Simulation summary

Q: What does optB86b-vdW give for Ag substituting for Pt in Pt2PdSi4 in R-3m (1 in 8)?
A: The electronic DOS in a window of about ±0.4 eV centered on the Fermi energy is 0.325 states/eV per atom.

Q: What does PBEsol give for monoclinic InTaO4 (001) in C2/m (slab thickness = 19.9 Å)?
A: The EA is 5.8 eV.

Q: What does v2-sregTM give for lead on the bismuth site in rhombohedral LaBiRu2O6 in R3 (substituted fraction x = 1/4) (remark: doubtful: the average over energy may be far from the value at the Fermi level itself, and can even change the other way)?
A: The electronic DOS in a window of about ±0.4 eV centered on the Fermi energy is 0.737 states/eV per atom.

When CrCoPt2 (P4/mmm) is measured, the volume is 13.66 Å³/atom (diffraction).
Task: estimate the HISS result for CrCoPt2 in P4/mmm (remark: doubtful).
Answer: V/N 15 A^3/atom

Task: estimate the BEEF-vdW result for MoPt7N16 in P1 (close pair).
Answer: net spin magnetic moment per cell 2.07 μ_B and maximum site-projected spin moment 0.906 μ_B

Q: What does r2SCAN give for the (110) surface of rutile MoO2 in P42/mnm (9.8 Å film)?
A: The average distance from each atom to its closest neighbor is 1.963 Å, the slab thickness d between the centres of the outermost atoms is 8.905 Å and the shortest interatomic distance d_min is 1.910 Å.

Q: What does r2SCAN give for a neutral chromium-site vacancy (site 3 of 3) in pseudo-hollandite TlCr5S8 (28-atom supercell) (remark: not the ground state)?
A: The average nearest-neighbor outward relaxation at the defect site is 0.095 Å and the maximum host-atom displacement is 0.643 Å.

Task: estimate the PBEsol result for hexagonal Y3MnAl3SiGe in P-6.
Answer: electronic DOS in a window of about ±0.4 eV centered on the Fermi energy 0.517 states/eV per atom, near-EF spin polarization -45.75 %, maximum site-projected spin moment 2.022 μ_B, magnetocrystalline anisotropy per atom (positive favours an easy axis over an easy plane) -0.032 meV/atom, volumetric magnetocrystalline anisotropy Kmc (positive for easy axis, negative for easy plane) -0.274 MJ/m³ and orbital moment of the most magnetic element 0.042 μ_B

Q: What does MN15-L give for palladium on the platinum site in cubic RhPt3 in Pm-3m (16.7% Pd-doped)?
A: The electronic DOS in a window of about ±0.4 eV centered on the Fermi energy is 1.512 states/eV per atom.

Q: What does r2SCAN give for nickel on the cobalt site in cubic Rh7Co in Fm-3m (substituted fraction x = 1/4) (remark: not the ground state)?
A: The lattice parameter a is 7.558 Å, the average distance from the dopant site to its 12 nearest neighbors is 2.675 Å and the atomic volume change ΔΩ/Ω0 is -0.126 %.

Q: What does r2SCAN give for cubic SrRu4Sb12 in Im-3?
A: The electronic DOS in a window of about ±0.4 eV centered on the Fermi energy is 0.646 states/eV per atom.

Task: estimate the WC result for tetragonal Pd2PtAl in P4/mmm.
Answer: electronic DOS in a window of about ±0.4 eV centered on the Fermi energy 0.724 states/eV per atom

Q: What does GAM give for a neutral lanthanum-site vacancy in tetragonal LaRhSn3 in I4mm (25-atom supercell, referenced to the pure elements) (remark: doubtful: it includes the strain energy of another functional's geometry)?
A: The formation enthalpy is 2.7 eV.

Task: estimate the HSE06 result for the (10-10) surface of MgSc2B6 in P6/mmm (18.6 Å film).
Answer: electronic DOS in a window of about ±0.2 eV centered on the Fermi energy 0.156 states/eV per atom

Task: estimate the LDA (VWN) result for Hf4AuGeC2 in Amm2.
Answer: electronic DOS in a window of about ±0.4 eV centered on the Fermi energy 0.451 states/eV per atom

Q: What does LDA give for a (10-10) film of Y3NiIn5 (about 13 Å thick (on the ordered crystal's own axes))?
A: The theoretical electronic band gap is 0.0 eV.